DFT results

Within r2SCAN+SOC, a Ge substitutional on In in SnIn₂MgAs₄ in I-42m (1 in every 10 substituted) is found to have a ΔE_sub of 1.51 eV.

A neutral Te-site vacancy in SnZr₂SiTe₂ in P-4m2 (24 atoms per supercell, pure elements as reference) was studied in r2SCAN, where its E_form equals 3.04 eV.

the AlAg₆ (0001) surface in R-3 (film thickness 4.7 Å) was studied in r2SCAN, where its specific surface energy equals 0.89 J m-2.

Within r2SCAN, the Mo₂V₃Nb₂ (10-11) surface in R-3m (film thickness 7.5 Å) is found to have a specific surface energy of 2.93 J m-2.

Within HSE06, a Re substitutional on Si in CsCl-type ruthenium monosilicide (1 in every 16 substituted) is found to have a density of states N(E) averaged over approximately E_F ± 0.4 eV of 0.123 states/eV per atom, a spin polarization around the Fermi energy of 1.66 %, a total magnetization of the cell of 2.463 μ_B and a maximum site-projected spin moment of 1.657 μ_B.

Sc₂LaMg₉ in C2/m was studied in HSE06, where its density of states N(E) averaged over approximately E_F ± 0.4 eV equals 0.677 states/eV per atom.

Within PBEsol+DMFT, AlCu₄Co₂ in Cm is found to have a largest lasting magnetic moment of any d shell in the paramagnetic regime of 0.927 μ_B, a largest instantaneous d-electron local moment of 1.646 μ_B and a quasiparticle mass renormalization of 2.027.

Nb3Ir4Zn in P4/mmm was studied in r2SCAN+SOC, where its density of states N(E) averaged over approximately E_F ± 0.4 eV equals 0.779 states/eV per atom.

A-type lanthanum(III) oxide was studied in PBEsol, where its bulk modulus K equals 124 GPa. Measurements on it find a bulk modulus of 102 GPa (powder, high-pressure X-ray diffraction).

Within vdW-DF-cx, a neutral Ga-site vacancy (6-fold site) in Ga₄Ni₃Sr₃ in R3m (supercell of 30 atoms) (remark: doubtful: the average over energy may be far from the value at the Fermi level itself, and can even change the other way) is found to have a density of states N(E) averaged over approximately E_F ± 0.4 eV of 0.564 states/eV per atom.

Within optB86b-vdW, a Hg substitutional on Zn (site 1 of 2) in ordered Mg₀.₅Zn₀.₅O in Pmma (1 in every 8 substituted) (remark: doubtful: it includes the strain energy of another functional's geometry) is found to have a ΔE_sub of 3.59 eV.

the Ga₃InPSb₃ (010) surface in P1 (film thickness 4.3 Å) was studied in PBEsol, where its calculated direct gap E_g,dir equals 1.364 eV.

the SrSb₂ (010) surface in P2₁/m (film thickness 8.7 Å) was studied in PBEsol, where its calculated E_g equals 0.00 eV.

A thin film exposing the (10-10) face of In₂PdLa₃Mg₃ (thickness ≈ 13 Å, indices referred to the ordered cell) was studied in MS0, where its density of states N(E) averaged over approximately E_F ± 0.2 eV equals 1.064 states/eV per atom.

A neutral Si-site vacancy (next to 4 Si) in ordered Sn₀.₀₆₂₅Ge₀.₀₆₂₅Si₀.₈₇₅ in I-4m2 (32 atoms per supercell, pure elements as reference) was studied in MACE-MPA-0 (machine-learned potential), where its E_form equals 2.46 eV.

Within PBEsol, L12 Mn₃Ge is found to have a density of states N(E) averaged over approximately E_F ± 0.4 eV of 1.186 states/eV per atom, a spin polarization around the Fermi energy of 48.61 % and a maximum site-projected spin moment of 1.708 μ_B. Measurements on it find an ordered moment of 0.87 μB (powder, for Mn, saturation magnetisation per Mn).

Within optB88-vdW, a neutral C interstitial in AuAl7 in Fm-3m (64-atom cell, Au-rich) (remark: doubtful: it includes the strain energy of another functional's geometry) is found to have an E_form of 0.89 eV.

Zn₄CdMgP₄ in C2/m was studied in PET-OMat-S (machine-learned potential), where its ΔE_f equals -0.24 eV/atom.

Within r2SCAN+rVV10, a F substitutional on O in molybdenum oxide tetrachloride in I4 (1 in every 4 substituted) is found to have a ΔE_sub of -0.40 eV.

Sn substituting for As in ScAsS3 in Pnma (1 in 8) was studied in rVV10 (remark: doubtful: the moment doesn't fit the electron count, so bands are partly filled on this k-mesh), where its total magnetization of the cell equals 0.533 μ_B and its maximum site-projected spin moment equals 0.083 μ_B.

Within HSE06, a Ga substitutional on Si in HgCu₂SiS₃Te in Cm (1 in every 4 substituted) (remark: doubtful: a missing or small moment may come from starting with too little spin, or none) is found to have a calculated largest E_g near the Fermi energy of 1.207 eV and a calculated occupied-unoccupied gap of 0.000 eV.

Within r2SCAN-L, a neutral Mg vacancy (5-fold site) in Mg2CuTeO6 in P1 (30-atom cell, from the pure elements) (remark: doubtful: it includes the strain energy of another functional's geometry) is found to have an E_form of 8.02 eV.

ReAgKBr₃Cl₃ in P1 was studied in r2SCAN, where its mean atomic volume equals 30.6 Å3/atom.

Within PBEsol, Ni₂Mg₅Sr in C2/m is found to have a mean atomic volume of 21.3 Å3/atom.